* ordered PtGe0.4Si0.6 in C2/m: DFT-PBEsol first-shell ⟨d⟩ at the Pt site 2.947 Å
* WTiTe4, two-dimensional crystal: DFT-PBEsol D(E) averaged from about 0.2 eV below to about 0.2 eV above EF 0.742 states/eV per atom
* BaFe2HfO6 in R3: DFT-PBE (remark: doubtful: it includes the strain energy of another functional's geometry) ΔHf -2.18 eV/atom
* Ta3Co8Al in C2/m, at 3 GPa: DFT-PBE longest Ta bond length in the first coordination shell 2.806 Å, relative change in volume ΔV/V0 -1.251 %
* ordered Hf0.75Zr0.25O2 in Pm-3m: r2SCAN+rVV10 ΔHf -3.89 eV/atom
* B1 CdTe: DFT-PBE lattice parameter along the a axis 6.126 Å, density ρ 6.935 g/cm^3, nearest-neighbor distance averaged over all atoms 3.063 Å, minimum nearest-neighbour distance for Cd 3.063 Å; vs measured: CdTe (F-43m): density 5.85 g/cm³ (polycrystal, hot-pressed)
* WC-type WN, +1.6% biaxial strain in the (0001) plane, other dimensions held: DFT-PBEsol D(E) averaged from about 0.2 eV below to about 0.2 eV above EF 0.519 states/eV per atom, average Fermi velocity 6.966 10⁵ m/s, average in-plane stress (tensile positive) 13.06 GPa
* half-Heusler LiMgP in F-43m, +1% uniaxial strain along [110]: DFT (LDA) strain energy 0.555 meV per atom, uniaxial tensile stress (negative in compression) 1.073 GPa
* ordered Cd0.5Mg0.5S0.5Se0.5 in P3m1: revPBE (remark: doubtful: it includes the strain energy of another functional's geometry) ΔHf -0.95 eV/atom
* Ag3Cu2NiSn2 in Pmm2, -1.5% biaxial strain in the (010) plane, other dimensions held: DFT-PBEsol (remark: doubtful) strain energy 6.564 meV per atom
* V2TaMoP4 in P-6m2: DFT-PBE lattice parameter along the a axis 3.216 Å, length of lattice vector c 25.60 Å, density ρ 7.279 g/cm^3, nearest-neighbor distance averaged over all atoms 2.427 Å, shortest Mo–neighbor distance in the first coordination shell 2.463 Å, longest Mo bond length in the first coordination shell 2.464 Å
* wurtzite MgS: PET-MAD-S 1.6 (machine-learned potential) bulk modulus K 58 GPa; vs measured: MgS (Fm-3m): bulk modulus 78.9 GPa (powder, high-pressure equation of state)
* ordered Si0.5Sn0.5 in R-3m: DFT-PBEsol elastic stiffness constant C33 124.2 GPa, elastic stiffness constant C44 32.12 GPa
* fcc Cu: DFT-r2SCAN atomic volume 11.5 Å³/atom; vs measured: volume 11.79 Å³/atom (293 K, diffraction)
* SnO in Cmce, started as Cmc21: DFT (LDA) (remark: doubtful: it includes the strain energy of another functional's geometry) relative energy per atom vs. the Cmce (form 1) polymorph 0.030 meV per atom
* TiTaO4 in Cmmm, -0.5% biaxial strain in the (100) plane: DFT-PBEsol magnetization M 0.09 μ_B/atom